How well do first-principles methods describe C4H4N8O2 (P21/c)?

Volume: calculated: r2SCAN+D4 9.844 Å³/atom; HSE06+D3 10.13 Å³/atom; PET-OMAD-S+D3(BJ) (machine-learned potential) 9.774 Å³/atom; rVV10 9.889 Å³/atom; r2SCAN+rVV10 9.63 Å³/atom; MACE-MPA-0+D3(BJ) (machine-learned potential) 11.01 Å³/atom; HSE06+D3(BJ) 10.24 Å³/atom; r2SCAN+D3(BJ) 9.804 Å³/atom | lab: 10.03 Å³/atom (153 K, diffraction)